GGA-PBEsol gives a neutral As vacancy defect in cubic ordered InSb0.25As0.75 in P-43m (supercell of 32 atoms) (remark: doubtful) a net spin magnetisation per cell of 0.311 Bohr magnetons and a max. atomic spin moment ms of 0.011 Bohr magnetons. r²SCAN predicts that a neutral Al vacancy (site 1 of 3) in D023 ZrAl3 in I4/mmm (40-atom cell, Al-rich) has an energy of formation of 2.07 eV. GGA-PBE predicts that a freestanding sheet of Si3H (Br substituted for the outermost H atoms) has a valence band maximum below the vacuum level of 5.37 eV. HSE gives a Ge dopant on an As site (next to 1 Ga and 3 In) in rhombohedral ordered In0.5Ga0.5P0.25As0.75 in R3m (8.33% Ge doping) (remark: doubtful) a net spin magnetisation per cell of 0.000 Bohr magnetons and a max. atomic spin moment ms of 0.000 Bohr magnetons. PET-OMat-S (machine-learned potential) predicts that cubic W3SiC4 in P-43m has a ΔEf of 0.47 eV/atom. SevenNet-0 (machine-learned potential) predicts that tetragonal CaLi2 in I4_1/amd has a volume per atom of 27.5 Å3/atom. In the lab, CaLi2 (Fd-3m) shows a volume of 28.94 Å³/atom (diffraction). GGA-PBEsol gives a (11-20)-oriented surface of HT-lithium cobaltate (7.0 Å thin film) a surface energy γ of 2.41 J/m^2. revPBE gives a neutral Ta vacancy (site 2 of 2) in LiAgTa2O6 in R3 (40-atom cell, from the pure elements) (remark: doubtful: it includes the strain energy of another functional's geometry) an energy of formation of 13.56 eV. GGA-PBEsol predicts that triclinic Pt3Te2Se2S2 in P1 has a volume per atom of 20.3 Å3/atom. GGA-PBEsol gives KBi4O6I in P6/mmm an effective mass of electrons of 0.33 m₀. GGA-PBE gives orthorhombic HfZrTiN3 in Imm2 a lattice parameter a of 3.169 Å, a unit cell dimension b of 4.487 Å, a c of 9.497 Å, a density of 8.845 g/cm3, a mean distance to the closest neighbouring atom of 2.212 Å and a shortest interatomic distance of 2.203 Å. MACE-MPA-0 (machine-learned potential) predicts that Sc2Nb2AlGa3Sb4 in Cm has an incompressibility of 87 GPa. GGA-PBEsol predicts that a (010)-oriented surface of orthorhombic Hf2TiC3 in Immm (6.8 Å thin film) has a surface energy γ of 1.90 J/m^2. r²SCAN predicts that a (100)-oriented surface of orthorhombic nickel monogermanide (8.1 Å thin film) has an average DOS within approximately ±0.2 eV of the Fermi level of 0.556 states/eV per atom. GGA-PBE predicts that HfTiO4 in P2/c has a ΔEf of -3.31 eV/atom. As measured, HfTiO4 (orthorhombic alpha-PbO2 type, disordered, Pbcn) has a formation enthalpy of -2034 kJ/mol (powder, 298 K, oxide-melt solution calorimetry with tabulated oxide enthalpies). GGA-PBE predicts that monoclinic ordered ZnIn0.5Al1.5O4 in Cm has a computed energy gap of 2.12 eV.